Simulation summary

| Compound | Space group | System | Theory | Remark | Highest-frequency Γ mode without LO–TO splitting [1/cm] | observed |
|---|---|---|---|---|---|---|
| VRuCuZn | F-43m | - | MACE-MPA-0 (machine-learned potential) | without LO-TO splitting | 193 | - |
| GaBiO$_{4}$ | Cmmm, no. 65 | sheared by +4.5% between the [100] and [001] axes | DFT-PBEsol | without LO-TO splitting | 677 | - |
| indium digermanate | C2/m, no. 12 | using the Y$_{2}$Ge$_{2}$O$_{7}$ cell parameters | DFT-PBEsol | without LO-TO splitting | 920 | - |
| Sn$_{6}$STe$_{5}$ | P$\bar{3}$m1, no. 164 | -4.5% biaxial strain parallel to (10$\bar{1}$0) | N12 | without LO-TO splitting | 192 | - |
| SrWF$_{6}$ | P312, no. 149 | - | DFT-PBEsol | without LO-TO splitting | 620 | - |
| Cu$_{2}$SiS$_{3}$ | Cmc2$_{1}$, no. 36 | -2% biaxial strain parallel to (001) | PBE0-1/3 | without LO-TO splitting | 602 | - |
| Mg$_{3}$Sc$_{2}$Ru | P4/mmm, no. 123 | - | PET-OMat-S (machine-learned potential) | without LO-TO splitting | 291 | - |
| FeNbF$_{6}$ | Fm$\bar{3}$m, no. 225 | (001)-plane biaxial strain: +1%, cell clamped out of plane | DFT (r2SCAN) | doubtful: the run may have ended in a false, metastable or unconverged electronic or spin state; without LO-TO splitting | 570 | - |
| Ba$_{2}$AgCuBi$_{2}$ | P$\bar{6}$m2, no. 187 | - | DFT-PBEsol | without LO-TO splitting | 148 | - |
| ZnAl$_{2}$GeO$_{6}$ | R3, no. 146 | using the ZnAl$_{2}$SnO$_{6}$ cell parameters | DFT (r2SCAN) | without LO-TO splitting | 669 | - |
| BiCuSeO | P4/nmm | +1.5% biaxial strain in the (001) plane | DFT-PBEsol | without LO-TO splitting | 397 | - |
| WRu3Co2 | P-6m2 | - | DFT-PBEsol | without LO-TO splitting | 286 | - |
| Ca$_{6}$HfSe$_{2}$S$_{6}$ | Fm$\bar{3}$m, no. 225 | - | DFT (r2SCAN) | without LO-TO splitting | 305 | - |
| Pb$_{2}$BiInS$_{5}$ | Cmc2$_{1}$, no. 36 | using the Ba$_{2}$BiInS$_{5}$ cell parameters | hybrid DFT (HSE06) | without LO-TO splitting | 340 | - |
| Föppl-structure dilithium peroxide | - | sheared by +4.5% between the [0001] and [11$\bar{2}$0] axes | r2SCAN+D3(BJ)-ATM | without LO-TO splitting | 843 | unstrained LiO (P63/mmc): highest zone-centre phonon 790 cm⁻¹ (powder, Raman) |
| Al$_{2}$Tl$_{2}$SSe$_{3}$ | P3m1, no. 156 | -2% biaxial strain parallel to (0001) | DFT-PBEsol | without LO-TO splitting | 398 | - |
| Cu2CdSiS4 | I-42m | - | PET-OMAD-S (machine-learned potential) | without LO-TO splitting | 504 | - |
| AgIn5 | P4/mmm | - | PET-OMAD-S (machine-learned potential) | without LO-TO splitting | 116 | - |
| TaRuGe | P$\bar{6}$m2, no. 187 | - | DFT (r2SCAN) | without LO-TO splitting | 274 | - |
| Sc2CoIn | P4/mmm | -1.5% biaxial strain in the (100) plane | HISS | without LO-TO splitting | 278 | - |
| ScIrSi$_{3}$ | I4mm, no. 107 | using the YIrSi$_{3}$ cell parameters | DFT-PBEsol | without LO-TO splitting | 432 | - |
| Sn$_{3}$Ge$_{5}$ | P$\bar{4}$m2, no. 115 | +0.75% biaxial strain parallel to (110) | DFT-PBEsol | without LO-TO splitting | 247 | - |
| Cu$_{2}$HgTiSSe$_{3}$ | Cm, no. 8 | - | PET-MAD-S 1.6 (machine-learned potential) | without LO-TO splitting | 388 | - |
| La2ZnAl3 | R-3m | - | DFT (r2SCAN) | without LO-TO splitting | 319 | - |
| MgAlPSe | R3m, no. 160 | - | DFT-PBEsol | without LO-TO splitting | 407 | - |
| Ca2AuGa | Fm-3m | - | DFT (r2SCAN) | without LO-TO splitting | 201 | - |
| blue gold (AuIn$_{2}$) | - | uniaxial strain ε = -0.8% along [111] | PBEsol+SOC | without LO-TO splitting | 125 | - |
| Bi4P2S3 | P-3m1 | on the lattice of Bi4As2S3 | PET-MAD-S 1.6+D3(BJ) (machine-learned potential) | without LO-TO splitting | 259 | - |
| Pb$_{2}$SeTe | R3m, no. 160 | - | PET-MAD-S 1.6 (machine-learned potential) | without LO-TO splitting | 170 | - |
| Pb$_{3}$Hg$_{2}$Se$_{3}$Te$_{2}$ | Cm, no. 8 | - | DFT-PBEsol | without LO-TO splitting | 147 | - |
| CdRhNiHg | F$\bar{4}$3m, no. 216 | - | hybrid DFT (HSE06) | without LO-TO splitting | 186 | - |
| B$_{3}$N$_{2}$P | I$\bar{4}$m2, no. 119 | uniaxial strain ε = +1.5% along [100] | DFT-PBEsol | without LO-TO splitting | 1025 | - |